At the GGA-PBEsol level, the cadmium zinc selenide Cd₃ZnSe₄ in P4̄3m shows a length of lattice vector a of 5.972 Å, a D_calc of 5.602 g/cm^3 and a mean nearest-neighbor separation of 2.524 Å. According to GGA-PBEsol, the gallium aluminum oxide GaAlO₃ in Cm ((001) in-plane biaxial strain of -4.5%) has a length of lattice vector a of 11.50 Å, a lattice parameter b of 2.849 Å, a c of 5.949 Å, a D_calc of 5.087 g/cm^3, a mean nearest-neighbor separation of 1.817 Å and a shortest center-to-vertex distance in the Ga coordination polyhedron of 1.815 Å. According to GGA-PBE, Pd₂Ni₂GeSi₃ in Pm (ε_[001] = +0.75%, uniaxial) has a length of lattice vector a of 5.470 Å, a lattice parameter b of 3.430 Å, a c of 6.008 Å, a D_calc of 7.175 g/cm^3, a mean nearest-neighbor separation of 2.360 Å and a shortest center-to-vertex distance in the Ge coordination polyhedron of 2.424 Å. At the r²SCAN level, K₂BiAsSnS₆ in P3 shows a length of lattice vector a of 6.829 Å, a c of 7.386 Å, a D_calc of 3.747 g/cm^3 and a mean nearest-neighbor separation of 2.566 Å. At the PBE+D3(BJ) level, P2Se3 in P21/c (+2.4% uniaxial strain along [100]) shows a length of lattice vector a of 5.627 Å, a lattice parameter b of 13.13 Å, a D_calc of 3.994 g/cm^3, a mean nearest-neighbor separation of 2.304 Å, a shortest center-to-vertex distance in the P coordination polyhedron of 2.296 Å and a maximum first-shell bond length around phosphorus of 2.356 Å. According to GGA-PBEsol, CsCl-type RuSi in Pm3̄m has a length of lattice vector a of 2.915 Å, a D_calc of 8.663 g/cm^3, a mean nearest-neighbor separation of 2.524 Å, a shortest center-to-vertex distance in the Si coordination polyhedron of 2.524 Å and a maximum first-shell bond length around silicon of 2.524 Å. In the lab, it shows a = 2.909 Å (CsCl type) and a density of 8.5 g/cm³ (β, B2). At the GGA-PBEsol level, the tantalum niobium oxide Ta₃NbO₁₀ in Amm2 (external pressure of 3 GPa) shows a length of lattice vector a of 7.062 Å, a lattice parameter b of 7.054 Å, a c of 9.327 Å, a D_calc of 5.688 g/cm^3, a mean nearest-neighbor separation of 1.857 Å and a shortest center-to-vertex distance in the Nb coordination polyhedron of 1.846 Å. According to GGA-PBEsol, YLaSiGeO₇ in P1 ((010) in-plane biaxial strain of +2.4%) has a length of lattice vector a of 4.937 Å, a lattice parameter b of 5.684 Å, a c of 5.992 Å, a D_calc of 4.593 g/cm^3, a mean nearest-neighbor separation of 1.805 Å and a shortest center-to-vertex distance in the La coordination polyhedron of 2.367 Å. At the GGA-PBE level, Sc₂MoN₂O₂ in P6̄m2 (external pressure of 2.5 GPa) shows a length of lattice vector a of 3.239 Å, a c of 9.358 Å, a D_calc of 4.803 g/cm^3, a mean nearest-neighbor separation of 2.102 Å and a mean Sc-site bond distance (CN = 6) of 2.265 Å. According to r²SCAN, SnSi2O6 in C2 has a length of lattice vector a of 9.219 Å, a lattice parameter b of 4.839 Å, a c of 5.668 Å, a D_calc of 3.558 g/cm^3, a mean nearest-neighbor separation of 1.653 Å and a lattice angle β of the conventional cell of 90.56 degrees. At the GGA-PBE level, intermetallic IrCo₂Ni in P3m1 (ε_[11̄00] = -0.5%, uniaxial) shows a length of lattice vector a of 2.607 Å, a c of 16.38 Å, a D_calc of 12.65 g/cm^3, a mean nearest-neighbor separation of 2.497 Å, a shortest center-to-vertex distance in the Ir coordination polyhedron of 2.602 Å and a maximum first-shell bond length around iridium of 2.629 Å. According to GGA-PBEsol, B2 NiMn in Pm3̄m (external pressure of 16 GPa) has a length of lattice vector a of 2.798 Å, a D_calc of 8.610 g/cm^3, a mean nearest-neighbor separation of 2.424 Å, a shortest center-to-vertex distance in the Mn coordination polyhedron of 2.424 Å, a maximum first-shell bond length around manganese of 2.424 Å and a relative change in volume ΔV/V_0 of -7.176 %. When NiMn (β, cubic, Pm-3m) at ambient pressure is measured, a = 2.97 Å (powder, precipitate isolated from aged Fe-Ni-Mn martensite, X-ray diffraction). According to PBE+D3(BJ), W₂Mo₂SeS₇ in Cm ((100) in-plane biaxial strain of +2%) has a length of lattice vector a of 24.85 Å, a lattice parameter b of 3.230 Å, a c of 5.591 Å, a D_calc of 6.554 g/cm^3, a mean nearest-neighbor separation of 2.427 Å and a shortest center-to-vertex distance in the W coordination polyhedron of 2.412 Å. According to GGA-PBE, the rubidium lead oxide Rb₂PbO₃ in Cmc2₁ ((001) in-plane biaxial strain of -3%) has a length of lattice vector a of 10.82 Å, a lattice parameter b of 7.242 Å, a c of 6.219 Å, a D_calc of 5.808 g/cm^3, a mean nearest-neighbor separation of 2.338 Å and a shortest center-to-vertex distance in the O coordination polyhedron of 2.041 Å. Experiment gives Rb2PbO3 (Cmc21) a = 10.84, b = 7.49, c = 6.01 Å (on the paper's own axes). Experiment gives unstrained Rb2PbO3 (Pnma) a density of 5.69 g/cm³ (directly measured, not X-ray density). At the GGA-PBEsol level, LaB6 in Pm-3m (at 10 GPa) shows a length of lattice vector a of 4.062 Å, a D_calc of 5.049 g/cm^3, a mean nearest-neighbor separation of 1.812 Å, a shortest center-to-vertex distance in the La coordination polyhedron of 2.984 Å, a maximum first-shell bond length around lanthanum of 2.984 Å and a relative change in volume ΔV/V_0 of -4.922 %. Experimentally, LaB6 (cubic, CsCl type, Pm-3m) at ambient pressure has a density of 4.72 g/cm³. Experimentally, LaB6 (cubic, Pm-3m) at ambient pressure has a = 4.157 Å. According to r²SCAN, Ga₅BN₄As₂ in P3m1 has a length of lattice vector a of 3.335 Å, a c of 16.80 Å, a D_calc of 5.800 g/cm^3 and a mean nearest-neighbor separation of 1.943 Å. According to r²SCAN, the palladium silicide Pd₂Si in Pnnm (external pressure of 10 GPa) has a length of lattice vector a of 4.196 Å, a lattice parameter b of 7.247 Å, a c of 2.774 Å, a D_calc of 9.486 g/cm^3, a mean nearest-neighbor separation of 2.416 Å and a shortest center-to-vertex distance in the Si coordination polyhedron of 2.416 Å. Experimentally, Pd2Si (P-62m) at ambient pressure has a density of 9.59 g/cm³. According to GGA-PBE, Tb2Fe3GaSn4 in Cmc21 has a length of lattice vector a of 4.212 Å, a lattice parameter b of 26.51 Å and a c of 7.232 Å. At the GGA-PBEsol level, the lead zirconium oxide PbZrO₃ in Amm2 shows a length of lattice vector a of 4.115 Å, a lattice parameter b of 5.861 Å, a c of 5.997 Å, a D_calc of 7.955 g/cm^3, a mean nearest-neighbor separation of 2.093 Å and a min. NN distance for Pb of 2.347 Å. Measurements on it find a = 4.134, b = 5.89, c = 5.897 Å (diffraction, on the paper's own axes). Measurements on PbZrO3 (Pbam) find a density of 8.3 g/cm³. At the GGA-PBE level, Si₃P₄ in P6₃/m (external pressure of 3 GPa) shows a length of lattice vector a of 9.671 Å, a c of 3.646 Å, a D_calc of 2.341 g/cm^3, a mean nearest-neighbor separation of 2.236 Å, a shortest center-to-vertex distance in the P coordination polyhedron of 2.235 Å and a maximum first-shell bond length around phosphorus of 2.243 Å. According to GGA-PBEsol, Co2In in P63/mmc (at 16 GPa) has a length of lattice vector a of 4.172 Å, a c of 4.904 Å, a D_calc of 10.46 g/cm^3, a mean nearest-neighbor separation of 2.423 Å and a mean In-site bond distance (CN = 11) of 2.577 Å. At the GGA-PBEsol level, cubic SrRuO₃ shows a length of lattice vector a of 3.911 Å, a D_calc of 6.569 g/cm^3 and a mean nearest-neighbor separation of 2.118 Å. Experiment gives SrRuO3 (orthorhombic perovskite, Pnma) a density of 6518 kg/m³. At the GGA-PBE level, the potassium sodium tantalum oxide KNaTa₂O₆ in P4/mmm ((110) in-plane biaxial strain of -1.2%) shows a length of lattice vector a of 3.997 Å, a c of 7.910 Å, a D_calc of 6.832 g/cm^3, a mean nearest-neighbor separation of 2.145 Å, a shortest center-to-vertex distance in the O coordination polyhedron of 1.959 Å and a maximum first-shell bond length around oxygen of 1.999 Å. At the rev-vdW-DF2 level, Ge₂Au₂Te₅ in P3̄m1 (ε_[11̄00] = -1.6%, uniaxial) shows a length of lattice vector a of 4.148 Å, a c of 15.30 Å, a D_calc of 8.482 g/cm^3, a mean nearest-neighbor separation of 2.881 Å, a shortest center-to-vertex distance in the Te coordination polyhedron of 2.824 Å and a maximum first-shell bond length around tellurium of 3.207 Å.